First-principles data

orthorhombic AuCuSn2 (#58), (010) slab, 14.6 Å film | optB88-vdW | theoretical VBM–CBM gap 0.00 eV
NiPt, (110) slab, about 12 Å thick ({100} on the underlying cubic axes), with Cu for the outermost Pt | DFT-PBEsol | theoretical VBM–CBM gap 0.00 eV
indium monophosphide, (110) slab, about 8 Å thick, with Y for the outermost In | PW91 | theoretical VBM–CBM gap 0.57 eV
pseudobrookite-type magnesium dititanate, (001) slab, 15.2 Å film | DFT-PBE | theoretical VBM–CBM gap 2.20 eV; vs observed: bulk MgTi2O5 (Cmcm): band gap 3.6 eV (298 K)
Ga2Al3As2SbP2 (Cm) | DFT-HSE06 | theoretical VBM–CBM gap 1.63 eV
monoclinic RbAgTiO3 (#15) | DFT-PBEsol | theoretical VBM–CBM gap 1.79 eV
orthorhombic HgZn2Se3 (#44) | RPBE | theoretical VBM–CBM gap 0.54 eV
monoclinic Ir2SbAsS2 (#4), (001) slab, 5.9 Å film | HSE06@PBE | theoretical VBM–CBM gap 0.98 eV
trigonal ordered Cd0.5Zn0.5Se (#156), (11-20) slab, 8.4 Å film | DFT-PBE | theoretical VBM–CBM gap 1.70 eV; vs observed: bulk Cd0.5Zn0.5Se (alloy, F-43m): band gap 2.1 eV (experimental value quoted from Adachi's 2009 compilation)
iron monoboride, (010) slab, about 7 Å thick | DFT-PBE | theoretical VBM–CBM gap 0.00 eV
monoclinic Mg9Zn2CdO12 (#12) | LAK | theoretical VBM–CBM gap 3.68 eV
rhombohedral ordered Na0.5Li0.5NbO3 (#146) | DFT-HSE06 | theoretical VBM–CBM gap 4.61 eV